DFT results

Task: estimate the LDA result for trigonal ordered Ba<sub>0.5</sub>Ca<sub>0.5</sub>AuAg (P-3m1).
Answer: atomic volume 23.6 A^3/atom

Q: What does PET-OMat-S (machine-learned potential) give for tetragonal LaCo<sub>2</sub>In<sub>2</sub>B (P4/mmm) (remark: without LO-TO splitting)?
A: The ω<sub>max</sub>(Γ) is 415 1/cm.

Task: estimate the r2SCAN+rVV10 result for tetragonal NiFeSe<sub>2</sub> (P-4m2) (remark: not the ground state).
Answer: average DOS within approximately ±0.2 eV of the Fermi level 0.786 states/eV per atom, average band velocity magnitude at E<sub>F</sub> 2.922 10⁵ m/s, spin polarization near the Fermi level 22.25 % and maximum local spin moment 3.189 μB

Task: estimate the HSE06 result for tetragonal Sc<sub>2</sub>S (P4/nmm) (+1.5% equibiaxial strain in (100)).
Answer: average DOS within approximately ±0.2 eV of the Fermi level 0.549 states/eV per atom, strain-induced change in total energy 3.583 meV/atom and average in-plane stress (σ<sub>xx</sub> + σ<sub>yy</sub>)/2 (tensile > 0) 1.901 GPa

Task: estimate the SevenNet-l3i5 (machine-learned potential) result for Mg2SnGeS6 (R3) (remark: without LO-TO splitting).
Answer: ω<sub>max</sub>(Γ) 332 1/cm

Task: estimate the AM05 result for YGaAs2 (P-4m2).
Answer: formation energy -0.51 eV per atom

Q: What does PBEsol give for rhombohedral CdLa<sub>2</sub>SiO<sub>6</sub> (R-3)?
A: The K<sub>0</sub> is 160 GPa.

Task: estimate the r2SCAN+D4 result for Mg2Zn2STe3 (Pmm2).
Answer: atomic volume 28.0 A^3/atom

Q: What does MACE-MPA-0 (machine-learned potential) give for monoclinic Cu<sub>2</sub>CdSiS<sub>2</sub>Te<sub>2</sub> (C2)?
A: The G<sub>Hill</sub> is 20.12 GPa, the aggregate Young's modulus Y (VRH) is 53.51 GPa, the Γ-point frequency of the computational cell's topmost phonon branch is 405.3 1/cm, the ν<sub>H</sub> is 0.330, the polycrystalline longitudinal elastic wave velocity v<sub>l</sub> is 3.958 km/s and the S-wave velocity of the polycrystalline material is 1.994 km/s.

Q: What does r2SCAN give for tetragonal TiRhAl<sub>5</sub> (P4/mmm)?
A: The atomic volume is 16.0 A^3/atom.

Q: What does r2SCAN give for tetragonal Ca<sub>3</sub>MgCu<sub>2</sub> (P4/mmm)?
A: The lowest optical phonon frequency at Γ (imaginary shown as negative) is 70.72 1/cm.

Task: estimate the LDA result for rhombohedral Ga<sub>5</sub>N<sub>2</sub>As<sub>2</sub>Sb (R3m) (+2% (0001) biaxial strain, out-of-plane dimension fixed).
Answer: theoretical energy gap 0.00 eV

Q: What does HSE06 give for orthorhombic GaAl<sub>2</sub>P<sub>3</sub> (Pmn2<sub>1</sub>)?
A: The theoretical E<sub>g</sub>^dir is 2.217 eV.

Task: estimate the r2SCAN result for La5Ag (P4/mmm) (+1% biaxial strain in the (110) plane).
Answer: theoretical energy gap 0.00 eV

Task: estimate the HSE06 result for cubic KSrMg<sub>4</sub> (F-43m) (remark: doubtful).
Answer: average DOS within approximately ±0.2 eV of the Fermi level 0.742 states/eV per atom

Q: What does rigid-ion Morse (force field) give for SnO2 (Pbca) (+1.5% biaxial strain in the (001) plane) (remark: doubtful: this method may have relaxed the cell to another structure than the given one; without LO-TO splitting)?
A: The ω<sub>max</sub>(Γ) is 812 1/cm.
In the lab, unstrained SnO2 (P42/mnm) shows a highest zone-centre phonon of 781 cm⁻¹ (Raman).